First-principles data

We ran DFT-r2SCAN on hafnium carbide (Hf₄C₃) (space group R3̄m, #166) and found that its volume is 14 Å³/atom.
We ran DFT-PBEsol on Al₂Ga₄P₃As₃ (space group Pm, #6) (under uniaxial strain of +1.2% in the [100] direction) and found that its volume is 22 Å³/atom.
We ran SevenNet-l3i5 (machine-learned potential) on Ru6CoRh (space group Pm-3) and found that its volume is 14 Å³/atom.
When intermetallic Rh₄Zn₃Sn (space group I4/mmm, #139) is calculated with DFT-r2SCAN, the volume is 14 Å³/atom.
We ran DFT-r2SCAN on GaIn₆As₆Sb (space group R3m, #160) and found that its volume is 29 Å³/atom.
When zirconium nickel germanide (Zr₃Ni₄Ge₄) (space group Immm, #71) ((001)-plane biaxial strain: -2.4%) is calculated with SevenNet-l3i5 (machine-learned potential), the volume is 15 Å³/atom.
When 1T-niobium(IV) selenide (space group P3̄m1, #164) (under uniaxial strain of -2.4% in the [112̄0] direction) is calculated with GFN1-xTB (tight binding), the volume is 17 Å³/atom. When unstrained NbSe2 (P-6m2) is measured, the volume is 21.56 Å³/atom (diffraction).
When intermetallic ZrMn₂Zn₃ (space group P4/mmm, #123) ((001)-plane biaxial strain: -1%) is calculated with DFT-PBEsol, the volume is 15 Å³/atom.
When Pd₈SeS (space group P4̄, #81) (under uniaxial strain of +0.8% in the [100] direction) is calculated with DFT-r2SCAN, the volume is 15 Å³/atom.
When ZrLi₃NaSe₂S₂ (space group Cmm2, #35) is calculated with DFT (LDA), the volume is 24 Å³/atom.
When intermetallic TaIrCu₄ (space group F4̄3m, #216) is calculated with optB88-vdW, the volume is 13 Å³/atom.
When O₂BrF (space group Cc, #9) (at p = 3 GPa) is calculated with rev-vdW-DF2, the volume is 14 Å³/atom.
When intermetallic Lu₄FeZn₃ (space group P4/mmm, #123) is calculated with DFT-HSE06, the volume is 21 Å³/atom.
We ran DFT-PBEsol on barium cobalt silver nitride (Ba₂CoAgN) (space group P4/mmm, #123) and found that its volume is 23 Å³/atom.
When Hg₈SeTe₇ (space group Pmm2, #25) ((001)-plane biaxial strain: +2.4%) is calculated with PET-OMAD-S (machine-learned potential), the volume is 34 Å³/atom.
We ran PET-OMat-S (machine-learned potential) on ZrTaGaC (space group P-3m1) (P-3m1 order with 0% unlike pairs) and found that its volume is 16 Å³/atom.
When intermetallic Cr₂Pd₃Pt₃ (space group Fmmm, #69) (magnetic moments reversed on every other (010) plane) is calculated with DFT-PBEsol, the volume is 14 Å³/atom.
We ran CHGNet 0.3.0 (machine-learned potential) on Cs2AgBiBr6 (space group Fm-3m) and found that its volume is 38 Å³/atom.
We ran DFT-PBEsol on intermetallic Re₃Ir (space group Pm3̄m, #221) and found that its volume is 14 Å³/atom.
We ran DFT-PBEsol on CaRuCuSi2 (space group F222) (F222 order) and found that its volume is 16 Å³/atom.
When hafnium platinum nickel germanide (HfPt₂NiGe₂) (space group P4̄m2, #115) is calculated with MACE-MPA-0 (machine-learned potential), the volume is 17 Å³/atom.
We ran DFT-PBEsol on intermetallic MoNi₅ (space group P6̄2m, #189) (at p = 10 GPa) and found that its volume is 11 Å³/atom.
We ran DFT-r2SCAN on VMn3Pd12 (space group P4/mmm) and found that its volume is 15 Å³/atom.
We ran PET-MAD-S 1.6 (machine-learned potential) on TaW2Al5 (space group P4/mmm) and found that its volume is 15 Å³/atom.